HSE run on Na₂LiScBr₆ [#146] finished: computed E_gap = 4.57 eV
r²SCAN run on YSc2Ga4 [Immm] finished: shortest Ga–Ga distance = 2.44 angstrom, Sc–Ga nearest-neighbor distance = 2.83 angstrom, Y–Ga nearest-neighbor distance = 3.11 angstrom
r²SCAN run on Mn₃Ni₃As₂P [#189] finished: Mn 3d orbital occupancy per atom = 5.6, EF-referenced center of mass of the occupied Mn 3d partial DOS = -3.09 eV, Ni 3d orbital occupancy per atom = 8.9, EF-referenced center of mass of the occupied Ni 3d partial DOS = -2.25 eV, As 4s orbital occupancy per atom = 1.6, EF-referenced center of mass of the occupied As 4s partial DOS = -12.50 eV
r²SCAN run on Zr₂Ni₃Al₅ [#36] finished: Zr 4d contribution to N(EF) in states per eV per Zr atom = 0.76, Ni 3d contribution to N(EF) in states per eV per Ni atom = 0.30, Al 3p contribution to N(EF) in states per eV per Al atom = 0.23
r²SCAN run on CaAgAl₄ [#12] finished: Ag 4d orbital occupancy per atom = 9.7, EF-referenced center of mass of the occupied Ag 4d partial DOS = -6.06 eV, Al 3p orbital occupancy per atom = 2.4, EF-referenced center of mass of the occupied Al 3p partial DOS = -3.34 eV
r2SCAN+U+rVV10 run on NiF3 [P2/m] finished: shortest F–F distance = 1.40 angstrom, Ni–F nearest-neighbor distance = 2.00 angstrom
r²SCAN run on ZrTi3Sb2P2 [P3m1] finished: zz component of the Zr electric-field-gradient tensor in its principal axis system = -0.77 ×10²¹ V/m², electric field gradient asymmetry η at the zirconium nucleus = 0.00, Zr NQCC (absolute value) = 3.26 MHz, position of the highest-frequency peak in the zirconium NQR spectrum = 0.979 MHz
r2SCAN+rVV10 run on Na₂Sr₃Br₈ [#12] finished: Bader partial charge averaged over Na sites = 0.88 e, Bader partial charge averaged over Sr sites = 1.58 e, Bader partial charge averaged over Br sites = -0.81 e
r²SCAN run on CaAl₂SiO₆ [#5] finished: shear modulus = 88.4 GPa, Young modulus = 222 GPa, lateral contraction ratio ν = 0.25, crystallographic density Dx = 3.44 g/cm3, B = 148 GPa, universal anisotropy index A^U = 0.23; vs observed: CaAl2SiO6 (diopside type, C2/c): density 3.435 g/cm³ (298 K, X-ray)
r2SCAN+rVV10 shifted to the HSE06 gap run on PdB₂S₄O₁₆ [#2] finished: refractive index n at 35° from [100] (λ = 589 nm) = 1.61, refractive index at 589 nm in a direction 7° from the b axis = 1.66, principal refractive index at 589 nm (axis inclined 32° to c) = 1.69
r²SCAN run on Sr₂NiPdP₂ [#187] finished: density of states at the Fermi level = 0.56 per eV per atom
r²SCAN run on Ag₂PbCdF₆ [#14] finished: Cd 4d orbital occupancy per atom = 9.9, centroid of the occupied Cd 4d PDOS (E_VBM = 0) = -6.29 eV, F 2p orbital occupancy per atom = 5.7, centroid of the occupied F 2p PDOS (E_VBM = 0) = -3.47 eV
r²SCAN run on Sr₂Ga₇Ge [#115] finished: unscreened free-carrier plasma energy ħω_p = 5.44 eV, minimum unscreened plasma energy over polarizations = 2.05 eV, first (lowest) plasmon energy = 12.97 eV, percentage of solar radiation absorbed by an opaque slab = 37 %, luminous transmittance of a 10 nm thick film = 18 %, width of the hyperbolic region = 0.00 eV
r²SCAN run on Zr₂Ga [#189] finished: formation enthalpy = -0.50 eV/atom; vs observed: Zr2Ga (I4/mcm): formation enthalpy -160.2 kJ/mol (powder, high-temperature direct synthesis calorimetry)
r²SCAN run on Mg₂In₇ [#162] finished: 400–700 nm absorption cross section per volume of a sphere in water in the small-particle limit = 4.0 μm²/μm³, 700–1350 nm absorption cross section per volume of a sphere in water in the small-particle limit = 1.2 μm²/μm³
r²SCAN run on Y3RhPt2 [Cmmm] finished: 450 nm reflectance = 38 %, 550 nm reflectance = 47 %, 633 nm reflectance = 54 %, 650 nm reflectance = 56 %